{"compound": "α-Zr2N2S", "system": "biaxially strained by +2% in the (0001) plane", "method": "DFT (PBE)", "calculated lowest direct bandgap [eV]": 1.481}
{"compound": "rhombohedral GaAlN2", "space_group": "R-3m, rhombohedral", "method": "hybrid DFT (HSE06)", "calculated lowest direct bandgap [eV]": 4.258}
{"compound": "cubic Cu2O", "space_group": "Pn-3m, cubic", "method": "DFT (PBE)", "calculated lowest direct bandgap [eV]": 0.582, "experimental value": "band gap 2.06 eV (cuprite)"}
{"compound": "tetragonal TiSiC2", "space_group": "P-4m2, tetragonal", "system": "biaxially strained by -0.8% in the (110) plane", "method": "HSEsol", "remark": "doubtful: the step to a band edge, which was taken from another method's bands, may not hold here", "calculated lowest direct bandgap [eV]": 1.529}
{"compound": "alpha-B", "system": "at 5 GPa", "method": "HSE06@PBE", "calculated lowest direct bandgap [eV]": 2.165, "experimental value": "B (amorphous): smallest direct gap 2.08 eV (298 K, onset of direct absorption, tentative assignment, 0.37 um film, optical absorption)"}
{"compound": "Nowotny–Juza LiZnAs", "method": "HSE06+D3(BJ)", "calculated lowest direct bandgap [eV]": 1.602, "experimental value": "band gap 1.5 eV (direct)"}
{"compound": "tetragonal Li2CN2", "space_group": "I4/mmm, tetragonal", "method": "HSE06@PBE", "calculated lowest direct bandgap [eV]": 4.828}
{"compound": "zinc-blende GaP", "space_group": "F-43m", "method": "GW (G0W0@PBE)", "calculated lowest direct bandgap [eV]": 2.798, "experimental value": "smallest direct gap 2.74 eV"}
{"compound": "cubic BaCl2", "space_group": "Fm-3m, cubic", "system": "at 2 GPa", "method": "hybrid DFT (HSE06)", "calculated lowest direct bandgap [eV]": 6.954}
{"compound": "NaCl-type SrTe", "method": "PBE0", "calculated lowest direct bandgap [eV]": 4.008, "experimental value": "smallest direct gap 3.6 eV (optical spectroscopy)"}
{"compound": "w-BN", "method": "PBE0", "calculated lowest direct bandgap [eV]": 10.73, "experimental value": "BN (hexagonal (layered), P63/mmc): smallest direct gap 6.42 eV (film, 300 K, photocurrent excitation spectroscopy)"}
{"compound": "BeTe", "space_group": "F-43m", "method": "PBE0@PBE", "calculated lowest direct bandgap [eV]": 5.120, "experimental value": "smallest direct gap 4.2 eV"}
{"compound": "anatase TiO2", "space_group": "I4_1/amd, tetragonal", "method": "DFT (r2SCAN)", "calculated lowest direct bandgap [eV]": 2.901, "experimental value": "smallest direct gap 3.5 eV (anatase)"}
{"compound": "tetragonal TiSiO4", "space_group": "I-4m2, tetragonal", "method": "GW (G0W0@PBE)", "calculated lowest direct bandgap [eV]": 4.417}
{"compound": "Al2PAs", "space_group": "R3m", "method": "DFT (PBEsol)", "calculated lowest direct bandgap [eV]": 2.123}
{"compound": "trigonal MgBe2N2", "space_group": "P-3m1, trigonal", "system": "[0001] axis strained by +1%, remaining dimensions unchanged", "method": "GW (G0W0@PBE)", "calculated lowest direct bandgap [eV]": 6.504}